Calculated properties

- C₄H₁₂CaO₁₀ [P-1], n-type carriers: r²SCAN + SOC (remark: The electrons are so heavy that they may hop rather than move in bands, which the calculation assumes) Seebeck coefficient at 300 K (doping 1e+18 per cm³) -686 μV/K, Seebeck coefficient at 300 K (doping 1e+19 per cm³) -488 μV/K, Seebeck coefficient at 300 K (doping 1e+20 per cm³) -292 μV/K, Seebeck coefficient at 300 K (doping 1e+21 per cm³) -108 μV/K
- CrB-type YbSi [Cmcm]: r2SCAN energy of formation -0.73 eV/atom; vs observed: formation enthalpy = -102.2 kJ/mol (298 K, Knudsen effusion mass spectrometry and weight loss)
- Sr3CaSe4 [Cmmm], at 300 K: r²SCAN+rVV10 cubic forces at classical thermal displacements percent of harmonic 18, four phonon percent of heat carrying phonons scattering 12, tunnelling percent of conductivity 2
- Zn3TeS2 [Cc], holes: r²SCAN + SOC Seebeck coefficient at 600 K (doping 1e+18 per cm³) 600 μV/K, Seebeck coefficient at 600 K (doping 1e+19 per cm³) 404 μV/K, Seebeck coefficient at 600 K (doping 1e+20 per cm³) 225 μV/K, Seebeck coefficient at 600 K (doping 1e+21 per cm³) 90 μV/K